At the SCAN+rVV10 level, GePS (No. 12) shows a mean density of states in a window of roughly ±0.2 eV centred on E<sub>F</sub> of 0.284 states/eV per atom.
According to DFT (PBEsol), Nb<sub>2</sub>O<sub>6</sub>Sc (No. 14) has an E<sub>form</sub> of -2.99 eV/atom.
At the HISS level, C<sub>10</sub>H<sub>9</sub>NO<sub>2</sub> (No. 4) (at 2 GPa) shows a theoretical bandgap energy of 4.09 eV.
At the r2SCAN meta-GGA level, CoNi (No. 51) (at 9 GPa) shows a magnetic moment of 1.31 μB per atom. In experiments on CoNi (alloy, Fm-3m) at ambient pressure, the saturation moment per atom is 1.235 μB (magnetic induction).
At the r2SCAN meta-GGA level, PtAg3 (Pm-3m) shows a Poisson's ratio from the Hill-averaged bulk and shear moduli of 0.374, an aggregate compressional wave velocity V<sub>P</sub> of 3.791 km s⁻¹, a shear sound speed (polycrystalline) of 1.702 km s⁻¹ and an elastic Debye temperature θ<sub>D</sub> of 223.5 K.
At the SCAN+rVV10 level, Fe3Ge (Pm-3m) (+1% uniaxial strain along [001]) shows a mean atomic volume of 12.0 Å3/atom. In experiments on unstrained Fe3Ge (P63/mmc), the volume is 12.21 Å³/atom (diffraction).
According to r2SCAN meta-GGA, BaCuPSe<sub>4</sub> (No. 82) has a bulk modulus B<sub>0</sub> of 29 GPa.
At the GW (G0W0@PBEsol) level, rock-salt vanadium(III) nitride (at 8 GPa) shows a theoretical bandgap energy of 0.00 eV. Experimentally, VN (NaCl type, Fm-3m) at ambient pressure has a band gap of 0 eV (a metal, no gap).
According to HSE06 hybrid DFT, Ga<sub>2</sub>Pd<sub>3</sub>SnSr<sub>3</sub> (No. 44) has a theoretical bandgap energy of 0.00 eV.
At the DFT (PBEsol) level, CaCo<sub>4</sub>Ge<sub>4</sub>La (No. 123) shows an elastic stiffness constant C<sub>33</sub> of 156.8 GPa, an elastic stiffness constant C<sub>44</sub> of 77.80 GPa, a Poisson's ratio from the Hill-averaged bulk and shear moduli of 0.261, an aggregate compressional wave velocity V<sub>P</sub> of 5.295 km s⁻¹, a shear sound speed (polycrystalline) of 3.013 km s⁻¹ and an elastic Debye temperature θ<sub>D</sub> of 394.8 K.
According to r2SCAN meta-GGA, GaPdPtZn (No. 99) has a mean density of states in a window of roughly ±0.2 eV centred on E<sub>F</sub> of 0.262 states/eV per atom, a ⟨v<sub>F</sub>⟩ of 8.802 10⁵ m/s, a G<sub>Hill</sub> of 52.10 GPa, an E<sub>VRH</sub> of 142.3 GPa, an elastic stiffness constant C<sub>11</sub> of 271.4 GPa and an elastic stiffness constant C<sub>12</sub> of 111.2 GPa.
At the r2SCAN+rVV10 level, LaGa2 (Fd-3m) shows an E<sub>form</sub> of -0.66 eV/atom. Experiment gives LaGa2 (P6/mmm) a formation enthalpy of -207.6 kJ/mol (298 K, direct synthesis calorimetry).